Computed values

Compound  Space group  System  Functional  Volume [Å³/atom]  experimental value
tetragonal Li₂CaSiO₄  I4̄2m  -  PET-MAD-S 1.6 (machine-learned potential)  10.2  volume 10.33 Å³/atom (diffraction)
LiLu2Pt  Fm-3m  -  PBEsol  19.6  -
zinc-blende YN  -  -  PBEsol  17.8  YN (Fm-3m): volume 14.65 Å³/atom (diffraction)
hexagonal TaVC₂  P6̄m2  +1% uniaxial strain along [0001]  PET-OMat-S (machine-learned potential)  10.1  -
SrZrO3  Imma  -  PBEsol  13.8  SrZrO3 (Pnma): volume 13.79 Å³/atom (diffraction)
V5C2N3  R-3m  at 8 GPa  r2SCAN  8.6  -
HfVN2  P-6m2  +1.2% biaxial strain in the (0001) plane  LDA  9.8  -
tetragonal GeSiO₄  I4₁md  +0.5% biaxial strain in the (001) plane  rigid-ion Morse (force field)  9.0  -